DFT results

Calculations on neutral La on the Ti site (La_Ti) in tetragonal SrLaTi2O6 (space group I-42m, #121) (pure-element reservoirs, 40-atom supercell) with DFT-PBEsol (remark: doubtful: the cell, or its vacuum, may be too small for this result) yield a formation energy of 2.93 eV.
Calculations on trigonal sulfur (space group P32, #145) with r2SCAN+D3(BJ) yield a lattice constant a of 7.559 Å and a lattice constant c of 4.367 Å.
Calculations on a neutral Se vacancy (site 4 of 6) in Pt4SSe6Te (space group Cm) (24-atom cell, from the pure elements) with r2SCAN+rVV10 yield a formation energy of 1.88 eV.
With HSE12, we obtain for the (0001) surface of hexagonal Mg2Ga (space group P63/mmc, #194) (7.2 Å thick film) a work function of 3.89 eV.
Calculations on neutral Hf on the Pt site (Hf_Pt) (site 2 of 2) in orthorhombic ScHfPt4Si2 (space group Amm2, #38) (32-atom supercell) with HSE12s yield a density of states within about 0.4 eV of the Fermi level of 0.271 states/eV per atom.
Calculations on the (0 0 1) surface of cubic IrSbTe (space group P213, #198) (6.4 Å thick film) with PET-MAD-S 1.6 (machine-learned potential) yield a surface energy of 1.05 J/m².
Calculations on NbMoAl6 (space group C2/m) with DFT-PBEsol yield a density of states within about 0.2 eV of the Fermi level of 0.299 states/eV per atom, a spin polarisation near the Fermi level of 18.77 % and a largest spin moment on one atom of 0.359 μB.
Calculations on cubic Na4Cd4As3P (space group P-43m, #215) with DFT-PBEsol yield a density of 4.902 g/cm³, a mean distance to the nearest neighbour of 2.780 Å, a lattice constant a of 6.464 Å, a mean distance from As to its 8 nearest neighbours of 2.808 Å and a mean distance from P to its 8 nearest neighbours of 2.771 Å.
With AM05, we obtain for Hf substituting for Ca in BaCaPt2Ga2 (space group P-3m1) (1 in 4) a density of states within about 0.4 eV of the Fermi level of 0.619 states/eV per atom.
With optPBE-vdW, we obtain for a neutral Si monovacancy (V_Si) (next to 4 Si) in a sheet of Si2Se (24-atom supercell) a theoretical widest gap near the Fermi level of 0.475 eV and a theoretical gap between filled and empty levels of 0.475 eV.
Calculations on rhombohedral Nb3Mo3CoAl (space group R3, #146) with rev-vdW-DF2 yield a density of states within about 0.4 eV of the Fermi level of 1.077 states/eV per atom, a spin polarisation near the Fermi level of 0.79 % and a largest spin moment on one atom of 1.022 μB.
With DFT-PBEsol, we obtain for hexagonal molybdenum digermanide (space group P6222, #180) a volume of 14.8 Å³ per atom. Experiment gives MoGe2 (Pnma) a volume of 15.65 Å³/atom (diffraction).
With vdW-DF, we obtain for Au on the Pt site (Au_Pt) (site 2 of 2) in monoclinic Pt3CuAl8 (space group C2/m, #12) (1 out of 9) (remark: doubtful: it includes the strain energy of another functional's geometry) a substitution energy of 1.45 eV.
Calculations on a neutral C interstitial in PtCu8 (space group I4/mmm) (27-atom cell, Cu-rich) with DFT-r2SCAN yield a formation energy of 2.77 eV.
Calculations on the (1 0 0) surface of tetragonal FeNbGe2 (space group P4/nmm, #129) (3.6 Å thick film) with DFT-PBEsol yield a surface energy of 1.70 J/m².
Calculations on the (0 1 0) surface of monoclinic potassium tetrafluoromanganate(III) (space group P21/c, #14) (7.7 Å thick film) with PBEsol+U yield a theoretical band gap of 2.60 eV.